Calculated properties

Formula  Symmetry  Case  Method  Remark  Result  observed
tetragonal SnAu₂  I4/mmm, No. 139  -  AM05  -  volume 19.2 Å3/atom  -
FeGa2Te4  P-42m  -3.6% uniaxial strain along [001], other dimensions held  DFT-r2SCAN  not the ground state  average distance from each atom to its closest neighbor 2.611 Å; shortest Ga–neighbor distance in the first coordination shell 2.633 Å; distance from Ga to its farthest first-shell neighbor 2.633 Å  -
monoclinic SnTiS₂Te₂  C2, No. 5  -  DFT-PBEsol  -  m_e* 0.67 m_e  -
trigonal Au₂LaSrP₂  P3̄m1, No. 164  -  PET-MAD-S 1.6 (machine-learned potential)  -  volume 22.9 Å3/atom  -
tetragonal InCd₂AuS₄  I4̄2m, No. 121  -  HISS  -  calculated electronic band gap 1.64 eV  -
monoclinic Ga₃AlP₂Sb₂  C2, No. 5  -3% biaxial strain parallel to (100)  PET-OMAD-S (machine-learned potential)  -  ΔE vs. the undeformed cell 13.30 meV/atom; average in-plane stress (tensile positive) -3.058 GPa  -
tetragonal Sc₂PSe  P4/mmm, No. 123  -  DFT-PBEsol  -  DOS within ~0.2 eV of E_F 0.368 states/eV per atom; mean Fermi velocity ⟨v_F⟩ 6.618 10⁵ m/s; G_VRH 64.38 GPa; Hill-averaged Young's modulus 158.9 GPa; stiffness matrix element C11 179.4 GPa; stiffness matrix element C12 89.83 GPa  -
rock-salt SrO  -  +2.4% biaxial strain parallel to (110)  DFT-PBEsol  without LO-TO splitting  highest-frequency Γ mode without LO–TO splitting 201 cm-1  unstrained SrO (Fm-3m): highest zone-centre phonon = 224.2 cm⁻¹ (TO mode)
Na2HgSe2  I4/mmm  +0.8% biaxial strain in the (001) plane  DFT-r2SCAN  -  static ε_r 7.2  -
trigonal Be₅MgS₂Te₄  P3m1, No. 156  uniaxial strain ∥ [0001]: +3%, transverse dimensions constant  DFT-HSE06  -  calculated direct band gap 1.597 eV; ΔE vs. the undeformed cell 8.226 meV/atom; uniaxial stress (+ tensile, − compressive) 4.054 GPa  -
rhombohedral InAl₇As₅Bi₃  R3m, No. 160  using the InAl₇As₅Sb₃ cell parameters  DFT-HSE06  -  calculated direct band gap 0.600 eV  -
monoclinic CuTe₂S  Cm, No. 8  using the AgTe₂S cell parameters  DFT-r2SCAN  -  calculated electronic band gap 0.00 eV  -